Computed values

PBE run on PdCo₂ (P3̄m1), -3% isotropic strain within the (0001) plane finished: net moment = 1.21 μB/atom
r2SCAN run on Mn2Co3Pt3 (Pmm2), on the lattice of Mn2Co3Ni3 (remark: doubtful: it relaxed to a cell whose proportions differ from the given one's by over 8%) finished: density of states within about 0.2 eV of the Fermi level = 0.808 states/eV per atom, spin polarisation near the Fermi level = -11.82 %, largest spin moment on one atom = 3.387 μB
EAM (force field) run on Cu₃Co₃FeW (P4̄m2) finished: elastic constant C11 = 136.7 GPa, elastic constant C12 = 188.2 GPa, elastic constant C13 = 129.0 GPa, elastic constant C33 = 156.3 GPa, elastic constant C44 = 84.55 GPa
rev-vdW-DF2 run on BP (P6₃/mmc) (remark: without LO-TO splitting) finished: top optical phonon = 961 cm-1; vs observed: BP (zinc blende, F-43m): highest zone-centre phonon = 794 cm⁻¹ (300 K, Raman scattering)
PBE run on MnNa₅SO₂ (P4/mmm) finished: largest spin moment on one atom = 3.756 μB
LDA run on GaB₃N₂P₂ (Pmm2), at a pressure of 2 GPa finished: hole mass (harmonic mean over directions) = 0.363 m_e
MACE-MPA-0 (machine-learned potential) run on CO2 (Ima2), -1% biaxial strain in the (010) plane finished: energy relative to the unstrained cell = 1.799 meV/atom, mean in-plane stress, positive in tension = -3.036 GPa
MACE-MPA-0 (machine-learned potential) run on InAlO3 (R-3c) finished: shear modulus (Hill average) = 49.85 GPa, Young's modulus (Hill average) = 136.6 GPa, elastic constant C11 = 288.2 GPa, elastic constant C12 = 233.2 GPa, elastic constant C13 = 80.21 GPa, elastic constant C33 = 262.4 GPa
optB88-vdW run on MoHfS₃Te (P3m1), +2% equibiaxial strain in (0001), other strain components zero finished: density of states within about 0.2 eV of the Fermi level = 0.251 states/eV per atom
CHGNet 0.3.0 (machine-learned potential) run on ordered Ge₀.₀₆₂₅Si₀.₉₃₇₅ (Amm2), +0.5% isotropic strain within the (010) plane finished: volume = 20.8 Å³/atom
PBE run on ordered Hf₀.₅Zr₀.₅O₂ (Pc), at a pressure of 1.5 GPa finished: lattice constant a = 5.159 Å, lattice constant b = 5.221 Å, lattice constant c = 5.344 Å, density = 7.808 g/cm³, mean distance to the nearest neighbour = 2.087 Å, shortest distance from Hf to its first shell of neighbours = 2.054 Å
RPBE run on Cd₃CS (Pmmm) finished: volume = 21.7 Å³/atom
PBE0 run on GaSc₃O₆ (R3) finished: calculated smallest direct gap = 6.947 eV
PBEsol run on corundum-type In2O3 (R-3c), -1.5% biaxial strain in the (0001) plane finished: lattice constant a = 5.435 Å, lattice constant c = 14.79 Å, density = 7.309 g/cm³, mean distance to the nearest neighbour = 2.119 Å, shortest distance from O to its first shell of neighbours = 2.119 Å, longest distance from O to its first shell of neighbours = 2.248 Å; vs observed: unstrained In2O3 (R-3c): a = 5.487, c = 14.51 Å (diffraction); unstrained In2O3 (hexagonal, R-3c): density = 7.311 g/cm³
LAK run on HfTiN (Cmmm) finished: density of states within about 0.2 eV of the Fermi level = 0.409 states/eV per atom
LDA run on SnTiPbSrO₆ (Pmm2), +1.5% isotropic strain within the (001) plane finished: longest distance from Sr to its first shell of neighbours = 2.961 Å, strain normal to the (001) plane = -1.266 %
PBEsol run on Co₅Fe (Cm) finished: lattice constant a = 9.069 Å, lattice constant b = 2.458 Å, lattice constant c = 5.847 Å, density = 9.264 g/cm³, mean distance to the nearest neighbour = 2.430 Å, β of the conventional cell = 105.4 °
GLLB-SC run on GaScO₃ (P6₃/mmc) finished: calculated smallest direct gap = 5.452 eV
PBEsol run on tetragonal Pb₂CsCl₅, at a pressure of 2 GPa finished: volume = 26.9 Å³/atom; vs observed: Pb2CsCl5 (I4/mcm) at ambient pressure: volume = 30.19 Å³/atom (223 K, diffraction)
PBE run on cubic CdS (F4̄3m), at a pressure of 2 GPa finished: calculated band gap = 1.04 eV; vs observed: CdS (sphalerite, F-43m) at ambient pressure: band gap = 2.42 eV (298 K)
GLLB-SC run on Ga3PAs2 (P3m1), at 4 GPa finished: mean electron mass = 0.18 m_e
PET-MAD-S 1.6+D3(BJ) (machine-learned potential) run on Al₂In₂P₃Sb (Cmm2), P2 ordering finished: volume = 24.7 Å³/atom
PBE run on CuPt-ordered Ga₀.₅Al₀.₅As finished: lattice constant a = 4.060 Å, lattice constant c = 19.88 Å, density = 4.328 g/cm³, mean distance to the nearest neighbour = 2.484 Å, shortest distance from Al to its first shell of neighbours = 2.481 Å, longest distance from Al to its first shell of neighbours = 2.483 Å
MACE-MPA-0 (machine-learned potential) run on Al₁₂Mo₂NbTa (Pmmm) finished: lowest optical phonon at the zone centre (negative if imaginary) = 127.3 cm⁻¹